| Formula | Symmetry | Case | Functional | Result | experimental value |
|---|---|---|---|---|---|
| YScIn2N4 | I-4m2, No. 119 | at the lattice parameters of YScGa2N4 | r2SCANh | calculated smallest direct gap 3.170 eV; 50th-percentile optical transition energy 7.211 eV | - |
| Rb2UO4 | Cmmm, No. 65 | - | DFT-HSE06 | calculated smallest direct gap 4.024 eV | - |
| Ag2HfSO6 | Fm-3m | at 2.5 GPa | DFT-PBEsol | calculated smallest direct gap 2.464 eV | - |
| InAl3SbAs3 | P3m1 | -2% biaxial strain in the (0001) plane | DFT-HSE06 | calculated smallest direct gap 1.230 eV; E(ε) − E(0) 9.687 meV/atom; mean in-plane stress σ∥ (positive = tensile) -3.083 GPa | - |
| MoW3SSe7 | P3m1, No. 156 | - | HSE06+D3(BJ) | calculated smallest direct gap 1.504 eV | - |
| C3S2 | Cmce, No. 64 | strained +4.5% in shear between [100] and [010] | HSE06+D3 | calculated smallest direct gap 2.916 eV; E(ε) − E(0) 0.259 meV/atom; shearing stress (τ) 0.076 GPa | - |
| PbZrN2 | R-3m | - | r2SCAN+SOC | calculated smallest direct gap 1.133 eV | - |
| Ba3As2O8 | R-3m, No. 166 | at the lattice parameters of Ba3Nb2O8 | DFT-HSE06 | calculated smallest direct gap 5.967 eV; orientationally averaged effective hole mass (harmonic average) 2.583 m0 | - |
| Sc4SSeTe4 | Cm, No. 8 | - | r2SCAN+rVV10 | calculated smallest direct gap 0.874 eV | - |
| HgB2GeO6 | R-3, No. 148 | (11-20) biaxial strain, ε = -1.5% | DFT-HSE06 | calculated smallest direct gap 4.140 eV | - |
| In2PbMo2O8 | R-3m, No. 166 | - | revTPSS | calculated smallest direct gap 2.240 eV | - |
| N | P-1, No. 2 | at 1 GPa | r2SCAN+D3(BJ) | calculated smallest direct gap 7.358 eV | N2 (Pa-3): optical gap = 8.5 eV (film, 6 K, VUV absorption) |
| ZrGe3O8 | C2/m | - | HSE06@PBE | calculated smallest direct gap 3.784 eV | - |
| Hf2Sn3S2Se8 | P3m1 | +4.5% biaxial strain in the (0001) plane, other dimensions held | HSE06+D3 | calculated smallest direct gap 1.663 eV; mean in-plane stress σ∥ (positive = tensile) 5.367 GPa | - |
| MgV2S4 | Pnnm | on the lattice of MgNb2S4 | DFT-PBEsol | calculated smallest direct gap 0.630 eV | - |
| AlBN2 | P3m1, No. 156 | - | rev-vdW-DF2 | calculated smallest direct gap 1.996 eV | - |
| LiLa2AuO2Te2 | P-4m2 | - | RS-DDH | calculated smallest direct gap 2.203 eV | - |
| BaSrO2 | P-3m1, No. 164 | - | DFT-HSE06 | calculated smallest direct gap 4.196 eV | - |
| SnPtSe4 | C2/m, No. 12 | - | TASK | calculated smallest direct gap 1.582 eV | - |
| BAlAs2 | P3m1, No. 156 | - | GW (G0W0 from r2SCAN) | calculated smallest direct gap 0.869 eV | - |
| GeSiO4 | I41md | - | optB88-vdW | calculated smallest direct gap 3.331 eV | - |
| C2H6Hg2O6S2 | C2/c, No. 15 | at 3 GPa | HSEsol+SOC | calculated smallest direct gap 4.273 eV | - |
| WCl3Br | C2/m | at 1.5 GPa | r2SCAN+D3(BJ) | calculated smallest direct gap 0.477 eV | - |
| Pb5HgS6 | C2/m, No. 12 | (001) biaxial strain, ε = +0.8% | DFT-PBEsol | calculated smallest direct gap 0.675 eV | - |
| Fr3RbK2Bi2 | P3m1, No. 156 | at the lattice parameters of Cs3RbK2Bi2 | DFT-HSE06 | calculated smallest direct gap 0.327 eV | - |
| CdO | F-43m, No. 216 | - | DFT-HSE06 | calculated smallest direct gap 0.994 eV; energy relative to wurtzite 15.28 meV/atom | CdO (Fm-3m): smallest direct gap = 2.22 eV (polycrystal, optical, degenerate n-type, annealed at 800 C, Burstein shifted, photocurrent spectroscopy) |
| BaCrO4 | I4_1/a, No. 88 | - | LAK | calculated smallest direct gap 2.878 eV | BaCrO4 (Pnma): band gap = 2.63 eV |
| BaHfAs2O8 | P-3m1, No. 164 | - | DFT-HSE06 | calculated smallest direct gap 5.940 eV | - |
| pyrochlore In2Ge2O7 | - | (111) biaxial strain, ε = -1.5% | DFT-HSE06 | calculated smallest direct gap 3.336 eV; E(ε) − E(0) 4.968 meV/atom; mean in-plane stress σ∥ (positive = tensile) -4.933 GPa | unstrained In2Ge2O7 (C2/m): band gap = 4.43 eV |
| Pd2PtCd2O8 | C2/m, No. 12 | at the lattice parameters of Pd2PtZn2O8 | HSE12 | calculated smallest direct gap 3.376 eV; 50th-percentile optical transition energy 6.765 eV | - |
| Cs2Na2HfS4 | C222 | - | DFT-HSE06 | calculated smallest direct gap 4.141 eV | - |
| PdSnTeSe3 | P21 | +2% uniaxial strain along [010] | DFT-HSE06 | calculated smallest direct gap 0.886 eV | - |